DFT-LDA gives As3Ga4N (space group Cmmm) a volume per atom of 16.3 Å³ per atom.
r2SCAN+rVV10 predicts that HfSe4Sn (space group P-3m1) has a volume per atom of 25.9 Å³ per atom.
DFT-LDA gives Sb2Se5Sn2 (space group Cm) (uniaxial strain ε = -1% along [100]) a volume per atom of 26.7 Å³ per atom.
DFT-LDA gives olivine-type lithium iron arsenate a volume per atom of 10.5 Å³ per atom.
RPBE gives zinc-blende copper(I) chloride (uniaxial strain ε = +2% along [001]) a volume per atom of 21.5 Å³ per atom. In experiments on unstrained CuCl (F-43m), the volume is 19.90 Å³/atom (diffraction).
WC predicts that rock-salt tantalum carbide has a volume per atom of 11.0 Å³ per atom. Experiment gives it a volume of 11.04 Å³/atom (diffraction).
revTPSS predicts that Co6NbTa (space group Fm-3m) has a volume per atom of 11.7 Å³ per atom.
MACE-MPA-0 (machine-learned potential) gives B4CHf5 (space group R-3m) a volume per atom of 14.0 Å³ per atom.
MACE-MPA-0+D3(BJ) (machine-learned potential) gives HfZrO4 (space group Pmma) a volume per atom of 21.4 Å³ per atom.
GGA-PBE predicts that Al2MnPrSn2 (space group Cmcm) has a volume per atom of 22.0 Å³ per atom.
GGA-PBEsol gives SiGe (space group R-3m) (+2% uniaxial strain along [11-20]) a volume per atom of 21.7 Å³ per atom.
PET-OMat-S+D3(BJ) (machine-learned potential) predicts that In3GaAs4 (space group Amm2) (at 6 GPa) has a volume per atom of 24.9 Å³ per atom.
MACE-MPA-0 (machine-learned potential) predicts that CrO4W (space group Cmmm) (uniaxial strain ε = +0.5% along [001]) (remark: doubtful: it relaxed to a cell whose proportions differ from the given one's by over 8%) has a volume per atom of 11.4 Å³ per atom.
non-SCC DFTB (tight binding) predicts that 4H-silicon carbide has a volume per atom of 10.5 Å³ per atom. Experiment gives SiC (24-layer polytype, R3m) a volume of 10.37 Å³/atom (diffraction).
GGA-PBEsol gives CuGaCd (space group Pmmm) (-0.75% biaxial strain in the (001) plane) a volume per atom of 17.4 Å³ per atom.
PBE+U gives Ca4Fe2O8Sr (space group I4/mmm) a volume per atom of 13.2 Å³ per atom.